DFT results

compound, symmetry, theory, result, lab value
strontium bismuth tantalum oxide (Sr2BiTaO6), P21/c, r2SCAN+rVV10, atomic volume 15 Å3/atom, -
sodium manganese zinc antimonide (NaMnZnSb2), P3m1, r²SCAN, ρ_calc 4.95 g/cm^3; energy above the convex hull of competing phases 55 meV per atom; cohesive energy per atom 2.46 eV atom⁻¹; density of states at the Fermi energy 0.26 per eV per atom, -
BaTeS, Cmcm, GGA-PBE, atomic volume 34 Å3/atom, -
cadmium thorium bromide (CdThBr6), P-31c, r2SCAN+D4, atomic volume 35 Å3/atom, -
Sc2Se3 (scandium sesquiselenide), Fddd, r²SCAN, bulk modulus K 52 GPa, -
clinopyroxene cobalt metagermanate, -, r2SCAN+rVV10, maximum local magnetic moment 2.56 μ_B; μ_0M 0.00 T; energy of the lowest non-ferromagnetic order relative to the ferromagnetic state -17 meV per magnetic atom, "ordered moment 2.86 μB (single crystal, for Co, 3 K, single-crystal neutron diffraction)"
yttrium aluminum carbide (YAl3C3), R3m, r²SCAN, enthalpy of formation -0.4 eV atom⁻¹, -
Se6BrCl2, Cm, r2SCAN+rVV10, enthalpy of formation -0.1 eV atom⁻¹, -
sodium manganese phosphide (NaMn4P3), I4mm, r²SCAN, maximum local magnetic moment 3.73 μ_B; μ_0M 0.00 T; energy of the lowest non-ferromagnetic order relative to the ferromagnetic state -278 meV per magnetic atom, -
LiGaSiO4, Fdd2, r²SCAN, enthalpy of formation -2.5 eV atom⁻¹, -
magnesium cadmium telluride (Mg4CdTe5), I-4m2, HSE06, calculated E_g^dir 2.78 eV; ρ_calc 4.13 g/cm^3; energy above the convex hull of competing phases 2 meV per atom, -
potassium ruthenium bromide (K2RuBr6), P21/c, r²SCAN, ρ_calc 3.91 g/cm^3; energy above the convex hull of competing phases -52 meV per atom; cohesive energy per atom 2.92 eV atom⁻¹, -